Calculated properties

Q: What does r2SCAN+D4 give for RbTi2(PO4)3 [R-3c]?
A: The G (polycrystalline average) is 62.3 GPa, the tensile modulus (isotropic) is 161 GPa, the Poisson's ratio (polycrystalline average) is 0.291, the elastic stiffness coefficient c11 is 178 GPa, the elastic stiffness coefficient c12 is 73.1 GPa and the elastic stiffness coefficient c13 is 111 GPa.

Task: estimate the r2SCAN+D3 result for frankdicksonite (barium fluoride).
Answer: highest vibrational frequency at Γ including longitudinal-transverse optical splitting 344 cm^-1 and wavenumber of the LO mode at the zone centre 344 cm^-1
Experimentally, it has a zone-centre LO phonon of 331 cm⁻¹ (fluorite, 298 K).

Task: estimate the PBEsol result for karrooite (magnesium dititanate).
Answer: a 3.724 Å, unit-cell parameter b 9.713 Å and cell parameter along the c axis 9.994 Å
When it is measured, a = 3.745, b = 9.749, c = 9.991 Å (powder XRD, on the paper's own axes).

Q: What does optB86b-vdW give for cubic titanium carbide?
A: The volume is 10.1 Å3/atom.
Experiment gives TiC (Fm-3m) a volume of 10.13 Å³/atom (diffraction).

Task: estimate the B3LYP result for TlPbI3 [Cmcm].
Answer: calculated Eg 3.35 eV
When it is measured, the band gap is 2.25 eV (single crystal).

Q: What does PBEsol give for neighborite (sodium magnesium fluoride)?
A: The K0 is 72 GPa.
In experiments on it, the bulk modulus is 75.7 GPa (orthorhombic perovskite, single crystal, 298 K, adiabatic).

Q: What does r²SCAN give for Cr2GeC MAX phase [P63/mmc]?
A: The volume is 11.9 Å3/atom.

Task: estimate the PBE+U result for cubic RbCoF3 (rubidium cobalt fluoride) [Pm-3m, no. 221] (remark: the highest polar mode's).
Answer: frequency of the q = 0 transverse optical mode 336 cm^-1

Q: What does PET-OMat (a learned potential that was trained on PBE), at its own relaxed structure and not DFT's give for Ti4O7 [P-1]?
A: The formation energy is -2.97 eV per atom.
Measurements on it find a formation enthalpy of -3389.6 kJ/mol (298 K).

Q: What does revPBE+D3 give for Be3Mn4Si3O12S [P-43n] (remark: D3 may have made this false)?
A: The elastic stiffness coefficient c33 is 155 GPa, the elastic stiffness coefficient c44 is 48.8 GPa and the elastic stiffness coefficient c66 is 48.8 GPa.

Q: What does r2SCAN0 give for CdTe (cadmium telluride)?
A: The highest vibrational frequency at Γ including longitudinal-transverse optical splitting is 168 cm^-1 and the wavenumber of the LO mode at the zone centre is 168 cm^-1.
When CdTe (F-43m) is measured, the zone-centre LO phonon is 167 cm⁻¹ (293 K).

Q: What does G0W0 from PBE give for orthorhombic Sr2SnS3F2 [Pnma, no. 62] (geometry: r2SCAN)?
A: The calculated Eg is 3.67 eV.
Experiment gives Sr2SnS3F2 (orthorhombic) a band gap of 3.06 eV.

Q: What does r2SCAN+rVV10 give for D024 ZrPd3 [P63/mmc]?
A: The crystal cohesive energy is 5.68 eV per atom.

Q: What does LDA give for SrMn2As2 [P-3m1]?
A: The formation energy is -0.40 eV per atom.

Task: estimate the HSE06+D3 result for paratellurite (tellurium dioxide).
Answer: calculated Eg 4.24 eV
When it is measured, the optical gap is 3.75 eV (α).

Q: What does revPBE give for trigonal RbFeMo2O8 (rubidium iron molybdate) [P-3m1, no. 164]?
A: The volume is 20.2 Å3/atom.

Task: estimate the PBEsol result for alpha-antimony tetroxide.
Answer: volume 13.1 Å3/atom
In the lab, it shows a volume of 12.81 Å³/atom (diffraction).

Task: estimate the r2SCAN+D4 result for orthorhombic KIn(TeO3)2 [Pnma, no. 62].
Answer: formation energy -1.53 eV per atom

Q: What does BEEF-vdW give for rhombohedral PrAlO3 (praseodymium aluminate) [R-3c, no. 167]?
A: The a is 5.407 Å and the cell parameter along the c axis is 13.115 Å.
As measured, it has a = 5.35, c = 13.047 Å (diffraction).

Q: What does HSE06+D3 give for anglesite (lead sulfate) [Pnma, no. 62] (remark: D3 may have made this false)?
A: The a is 8.555 Å, the unit-cell parameter b is 5.443 Å and the cell parameter along the c axis is 7.022 Å.
When it is measured, a = 8.48 Å (synchrotron powder XRD, on the paper's own axes).

Task: estimate the r²SCAN result for hcp hafnium.
Answer: crystal cohesive energy 6.43 eV per atom
Experimentally, Hf (P63/mmc) has a cohesive energy of 612.7 kJ/mol.

Q: What does OFR2 give for orthorhombic Bi6Cu3S10I [Pnma, no. 62]?
A: The a is 17.379 Å, the unit-cell parameter b is 3.968 Å and the cell parameter along the c axis is 27.199 Å.
Experiment gives Bi6Cu3S10I (Pnma) a = 17.476, b = 4.008, c = 27.391 Å (296 K, diffraction, on the paper's own axes).

Q: What does RPBE give for rhombohedral Bi2MnTe4 (manganese bismuth telluride) [R-3m, no. 166] (remark: it relaxed far from the starting structure)?
A: The volume is 39.6 Å3/atom.
In experiments on Bi2MnTe4 (R-3m), the volume is 31.69 Å³/atom (diffraction).

Task: estimate the PBE+D3 result for monoclinic Ba(N3)2 (barium azide) [P21/m, no. 11] (remark: of the electrons alone, at long wavelengths).
Answer: index of refraction 1.75 and double refraction 0.331